DFT results

crystal	space group	experiment	method	result
HfSe<sub>3</sub>	P2<sub>1</sub>/m	a = 5.379 Å (295 K, powder X-ray diffraction, on the paper's own axes)	r²SCAN+D3(BJ)	unit-cell edge length a 5.393 Å; lattice parameter b 3.717 Å; cell length c 9.439 Å; density 7.358 g cm⁻³; average nearest-neighbor distance 2.528 Å; lattice parameter β (conventional cell) 97.62 degrees
ordered Cd<sub>0.2</sub>Hg<sub>0.2</sub>Zn<sub>0.6</sub>Te	R3m	-	MACE-MPA-0 (machine-learned potential)	lowest q = 0 optical phonon frequency ν<sub>opt</sub> (minus sign if imaginary) 20.02 1/cm